MgAl2SiN4 (010) surface in Pmn21, orthorhombic by the study of adsorption in HSE06 (starting from r²SCAN+rVV10's structures) → HSE06 ΔE_ads(O) 1.60 eV, HSE06 ΔE_ads(S) -0.46 eV, HSE06 adsorption energy difference ΔE_O* − ΔE_S* 2.057 eV
Ti4GeN3 in P63/mmc, (20-23) surface by r²SCAN+rVV10 → E_surf 2.20 J/m²
Na6Si2Se7 in C2/c, monoclinic, point defect V(Se) (q = 0) by r²SCAN+rVV10 → net moment change per monovacancy (ΔM_vac) 0.00 μ_B
InZr2S4 in P2/m, monoclinic by r²SCAN → G 19 GPa, Young's modulus (Y) 47 GPa
SrZrGeO5 in C2/c, monoclinic by r²SCAN → G 47 GPa, Young's modulus (Y) 122 GPa
Cu8Ag in I4/mmm, (001) surface by r²SCAN → E_surf 1.25 J/m²
HgBeTe2 in I-42d, tetragonal by HSE → net magnetization 0.00 Bohr magnetons per atom
silica in P6222, hexagonal by QSGW with the vertex → bandgap E_g (QSGW + vertex) 10.58 eV, minimum direct band gap from QSGW with vertex corrections 10.77 eV; vs observed: SiO2 (P42/mnm): optical gap = 8.75 eV (single crystal, 290 K, optical absorption threshold); SiO2 (quartz, P3121): band gap = 9.0 eV (approximate)
Cd5Se4S in I-4m2 by r²SCAN → volumetric mass density 5.38 g/cc, energy above the convex hull of competing phases 4 meV per atom, cohesive energy of the solid 2.61 eV atom⁻¹
Fe4CoGe2 in R-3m by r²SCAN → net magnetization 1.59 Bohr magnetons per atom
alpha-diniobium carbide (011) surface in Pnma, orthorhombic by the study of adsorption in HSE06 (starting from r²SCAN's structures) → HSE06 ΔE_ads(H) -1.335 eV
Bi2WO6 in C2/m by G0W0 from r²SCAN → calculated fundamental band gap from G₀W₀ 3.27 eV
HeV8C8 in F-43m, cubic, nonmagnetic calculation by r²SCAN → atomic volume 8.8 Å^3/atom
NbSiSb (001) surface in P4/nmm, tetragonal by GGA-PBEsol → E_surf 1.08 J/m²
Ni8Al in I4/mmm, tetragonal by r²SCAN → volumetric mass density 8.56 g/cc, energy above the convex hull of competing phases 24 meV per atom, cohesive energy of the solid 4.70 eV atom⁻¹, density of states at the Fermi level 0.85 per eV per atom
TiAsH in P-6m2 by r²SCAN+rVV10 → atomic volume 11.6 Å^3/atom
PtBiSb in P213, cubic by r²SCAN+rVV10 → net magnetization 0.00 Bohr magnetons per atom
barium digermanate in Cmce, orthorhombic by HSEsol → net magnetization 0.00 Bohr magnetons per atom
Sr7RhRu8F48 in P1, triclinic by r²SCANh → calculated band-gap energy 1.73 eV
Sc15RhMo8O48 in Fmm2, orthorhombic by r²SCAN → atomic volume 11.6 Å^3/atom
Ag8Zn4In in P-43m, cubic by r²SCAN → atomic volume 16.9 Å^3/atom
Ru5Ir7 in Cm, monoclinic by r²SCAN → calculated band-gap energy 0.00 eV
tellurite (tellurium dioxide), (001) face by HSE06, as a correction to r²SCAN+rVV10 → ionisation energy calculated with HSE06 6.34 eV, electron affinity χ of the lowest-energy surface calculated with HSE06 3.00 eV
AgCuCdSnSe4 (101) surface in I-4, tetragonal by r²SCAN+rVV10 → E_surf 0.56 J/m²